First-principles data

## Mg1 O2 Zn1 in Pmmn, #59, uniaxial strain ε = +2.4% along [001]
rigid-ion Morse (force field) results
V/N: 9 Å^3/atom

## KHgSb in P63/mmc
DFT (PBEsol) results
remark: doubtful
c lattice constant: 10.07 Å
measured: a = 4.78, c = 10.22 Å (powder diffraction)

## greenockite (CdS)
DFT (PBE) results
V/N: 26 Å^3/atom
measured: volume 25.12 Å³/atom (diffraction)

## Bi1 Ge2 Sb3 Te8 in Cm, #8, at p = 1 GPa
DFT (PBEsol) results
V/N: 29 Å^3/atom

## Ce3 Sn1 in Pm-3m, #221
DFT (PBE) results
V/N: 28 Å^3/atom
measured: volume 29.90 Å³/atom (diffraction)

## Ag1 As2 Cu1 S2 in Pmn2_1, #31, biaxial ε∥ = -3%, (010) plane
DFT (PBE) results
calculated energy band gap: 0.0 eV

## Cd1 Ge2 Mg1 O6 in R3, #146, lattice fixed to that of MgCdSn2O6
DFT (PBE) results
average nearest-neighbor distance: 2.051 Å
average distance from the Ge site to its 6 nearest neighbors: 2.017 Å

## rutile SnO2 in P42/mnm
PBE+D3(BJ) results
Voigt–Reuss–Hill shear modulus: 85.10 GPa
isotropic Young's modulus in the Voigt–Reuss–Hill (VRH) scheme: 220.7 GPa
C11: 218.0 GPa
C12: 154.4 GPa
C13: 133.9 GPa
measured: shear modulus 101 GPa (single crystal, Voigt-Reuss-Hill average of ultrasonic elastic constants), Young's modulus 262 GPa (single crystal, Voigt-Reuss-Hill average of ultrasonic elastic constants), C11 261.7 GPa (cassiterite (rutile structure), 298 K), C12 177.2 GPa (single crystal), C13 155.5 GPa (cassiterite (rutile structure), 298 K)